DFT results

## Zn₂HgSeTe₂ [I4̄m2]
PET-OMAD-S (machine-learned potential) results
Hill shear modulus: 20.01 GPa
Hill-averaged Young's modulus: 52.96 GPa
single-crystal elastic constant C11: 80.73 GPa
single-crystal elastic constant C12: 26.48 GPa
single-crystal elastic constant C13: 41.88 GPa
single-crystal elastic constant C33: 67.13 GPa

## LuVO4 [I41/amd], on the lattice of LuPO4
PBEsol results
calculated energy gap: 2.98 eV
measured: unstrained LuVO4 (I41/amd): band gap 3.79 eV (normal-incidence reflectance maximum)

## cubic Laves phase yttrium dialuminide
PBEsol results
density of states N(E) averaged over approximately E_F ± 0.2 eV: 0.642 states/eV per atom
Hill shear modulus: 63.65 GPa
Hill-averaged Young's modulus: 152.6 GPa
single-crystal elastic constant C11: 182.3 GPa
single-crystal elastic constant C12: 35.39 GPa
single-crystal elastic constant C44: 57.85 GPa
measured: C11 171 GPa

## RuB2-type osmium diboride
PBE results
density of states N(E) averaged over approximately E_F ± 0.2 eV: 0.207 states/eV per atom

## MoRu3 [P-6m2]
r2SCAN results
mean atomic volume: 14.0 Å³ per atom

## Os [P63/mmc]
LDA results
density of states N(E) averaged over approximately E_F ± 0.2 eV: 0.567 states/eV per atom
⟨v_F⟩: 8.094 10⁵ m/s

## TaMo₂ [I4/mmm]
LDA results
remark: doubtful: it includes the strain energy of another functional's geometry
ΔE_f: -0.17 eV per atom

## L12 Ni₃Ge [Pm3̄m], uniaxial [111] strain of +2.4%
r2SCAN results
remark: doubtful
density of states N(E) averaged over approximately E_F ± 0.2 eV: 0.498 states/eV per atom

## 3C-silicon carbide, biaxially strained by +4.5% in the (110) plane, cell otherwise fixed
PBEsol results
hole eff. mass (directional harmonic avg.): 0.485 m_0
E_strain: 68.90 meV per atom
average in-plane stress (tensile positive): 21.89 GPa
measured: unstrained SiC (3C, F-43m): hole mass 0.45 m_e

## AlB₂N₂P [I4̄m2]
MACE-MPA-0 (machine-learned potential) results
bulk modulus B: 156 GPa

## PbCl2-type barium bromide
PBEsol results
bulk modulus B: 28 GPa
measured: bulk modulus 38.6 GPa

## ordered W₀.₂₅Mo₀.₇₅ [P4/mmm]
PBE results
remark: doubtful
density of states N(E) averaged over approximately E_F ± 0.2 eV: 0.520 states/eV per atom
⟨v_F⟩: 4.732 10⁵ m/s

## D022-TiGa₃, +1% isotropic strain within the (001) plane
PBEsol results
basal-plane ρ_e-ph at room temperature: 12.73 μΩ·cm
300 K lattice-scattering resistivity along c: 13.68 μΩ·cm
e-ph coupling constant: 0.225
electron mean free path (EMFP) at room temperature: 11.58 nm

## WVN₂ [P6̄m2]
r2SCAN results
remark: without LO-TO splitting
highest Γ-point phonon frequency: 633 cm-1

## SrGaGeH [P3m1], +1.5% biaxial strain in the (0001) plane, other dimensions held
mBJ results
calculated minimum vertical band gap: 0.982 eV

## HfPdSi [F4̄3m]
PBEsol results
hole eff. mass (directional harmonic avg.): 0.533 m_0
Hill shear modulus: 64.93 GPa
Hill-averaged Young's modulus: 171.6 GPa
single-crystal elastic constant C11: 219.5 GPa
single-crystal elastic constant C12: 130.4 GPa

## Ti₂CuAl [I4/mmm]
PBE results
density of states N(E) averaged over approximately E_F ± 0.2 eV: 1.161 states/eV per atom
⟨v_F⟩: 3.217 10⁵ m/s

## fluorite-type platinum dialuminide [Fm3̄m], under an applied pressure of 4.5 GPa
LDA results
remark: without LO-TO splitting
highest Γ-point phonon frequency: 319 cm-1

## HfTiN2 [P4/mmm], 1 + 1 superlattice
r2SCAN results
basal-plane ρ_e-ph at room temperature: 26.02 μΩ·cm
300 K lattice-scattering resistivity along c: 21.14 μΩ·cm
e-ph coupling constant: 1.060
electron mean free path (EMFP) at room temperature: 2.870 nm

## ordered AlP₀.₇₅As₀.₂₅ [R3m]
r2SCAN results
ΔE_f: -0.71 eV per atom

## hawleyite (cadmium sulfide)
PET-OMAD-S (machine-learned potential) results
Poisson's ratio ν_H in the Hill approximation: 0.374
polycrystalline longitudinal sound velocity: 4.114 km s⁻¹
S-wave velocity of the polycrystalline material: 1.846 km s⁻¹
θ_D^el: 212.7 K
measured: CdS (P63mc): Poisson's ratio 0.364 (isotropic average of measured elastic constants), longitudinal speed of sound 4.5 km/s (single crystal, 300 K, piezoelectrically active mode); CdS (hexagonal, point group 6mm, P63mc): transverse speed of sound 1.8 km/s (single crystal, shear mode); CdS (wurtzite, P63mc): Debye temperature 220 K

## hexagonal lithium iodide
PET-OMAD-S (machine-learned potential) results
Hill shear modulus: 3.58 GPa
Hill-averaged Young's modulus: 9.91 GPa
single-crystal elastic constant C11: 18.99 GPa
single-crystal elastic constant C12: 12.58 GPa
single-crystal elastic constant C13: 11.40 GPa
single-crystal elastic constant C33: 21.30 GPa
measured: LiI (NaCl structure, Fm-3m): shear modulus 10.89 GPa (polycrystal, 298 K, Voigt-Reuss-Hill average of single-crystal constants, from single-crystal elastic constants), Young's modulus 27.45 GPa (polycrystal, 298 K, Voigt-Reuss-Hill average of single-crystal constants, from single-crystal elastic constants)

## tantalum [Im3̄m], -1% isotropic strain within the (001) plane
CHGNet 0.3.0 (machine-learned potential) results
mean atomic volume: 18.3 Å³ per atom
measured: unstrained Ta (Im-3m): volume 18.06 Å³/atom (diffraction)

## PdNiSn2 [P-3m1]
optB86b-vdW results
ΔE_f: -0.41 eV per atom